DFT results

A (100) film of Mo₆WTa₂ (approximately 12 Å thick, indexed in the ordered unit cell, with Nb on the outermost Mo sites) was studied in DFT-PBEsol, where its mean distance to the nearest neighbour equals 2.656 Å, its height between the outermost atoms equals 11.21 Å and its distance from a replaced site to the nearest atom of the rest of the film equals 2.614 Å.

Within r2SCAN+D3(BJ), a sheet of SnZr₂Hf₂S₁₀ in No. 12 (N = 2 layers) is found to have a hole mass (harmonic mean over directions) of 0.433 m_e.

The (100) surface of BaMn2Bi2 in I4/mmm (4.5 Å film) was studied in DFT-PBEsol (remark: not the ground state), where its magnetic moment equals 1.6 μB/atom.

Within vdW-DF-cx, Bi₅InMg₆ in No. 2 (remark: doubtful: it includes the strain energy of another functional's geometry) is found to have a formation energy of -0.1 eV/atom.

A Pd-on-Al substitution (Pd_Al) in aluminum diboride in No. 191 (1/24 substitution) was studied in r2SCAN+rVV10 (remark: doubtful), where its substitution energy equals 0.6 eV.

an ordered In₀.₆Ga₀.₄P(100) slab in No. 44 (slab thickness = 8.0 Å) was studied in DFT (r2SCAN), where its computed band gap equals 1.5 eV.

As measured, Mo2S3Se (alloy, P63/mmc) has an optical gap of 1.79 eV (1 layer, photoluminescence). Within DFT (LDA), Mo2S3Se in Pmc21 is found to have a computed band gap of 0.8 eV.

an IrRu₅Ti₆(001) slab in No. 71 (slab thickness = 19.4 Å) was studied in hybrid DFT (HSE06), where its work function equals 4.6 eV.